PBEsol gives LiNbO3-type TiMgO3 [R3c] (-1% uniaxial deformation along [0001]) a volume of 10 Å3/atom. In the lab, unstrained TiMgO3 (R-3) shows a volume of 10.25 Å³/atom (diffraction).
PBEsol predicts that Mg2HgZnS4 [P3m1] (at 2 GPa) has a volume of 22 Å3/atom.